Computed values

| formula | space group | system | method | remark | top zone-centre optical mode [1/cm] | experimental value |
|---|---|---|---|---|---|---|
| ZrSiO4 | F-43m, #216 | -0.5% biaxial strain parallel to (110) | SevenNet-0 (machine-learned potential) | without LO-TO splitting | 1048 | unstrained ZrSiO4 (zircon, tetragonal, I41/amd): highest zone-centre phonon = 1008 cm⁻¹ (Raman spectroscopy) |
| Ni2AuSn | P4/mmm, #123 | - | PBE | without LO-TO splitting | 201 | - |
| Sc8InGaAl2N12 | P-1, #2 | -3% biaxial strain parallel to (001) | PBE | without LO-TO splitting | 726 | - |
| hexagonal ZnSe | - | -1.2% biaxial strain parallel to (10-10) | PBEsol+D3 | without LO-TO splitting | 242 | unstrained ZnSe (zinc blende, F-43m): highest zone-centre phonon = 205 cm⁻¹ (powder, 300 K, Raman scattering) |
| YInO3 | R32, #155 | - | PBEsol | without LO-TO splitting | 578 | YInO3 (P63cm): highest zone-centre phonon = 611 cm⁻¹ (powder, 295 K, Raman) |
| Nb3V2N5 | Amm2, #38 | - | PET-OMat-S (machine-learned potential) | without LO-TO splitting | 614 | - |
| calcite-type NaNO3 | - | -1% biaxial strain parallel to (0001) | PBE | without LO-TO splitting | 1370 | NaNO3 (R-3c): highest zone-centre phonon = 1384 cm⁻¹ (powder, film, micro-Raman) |
| InTe | I4/mcm, #140 | - | PBEsol | without LO-TO splitting | 181 | - |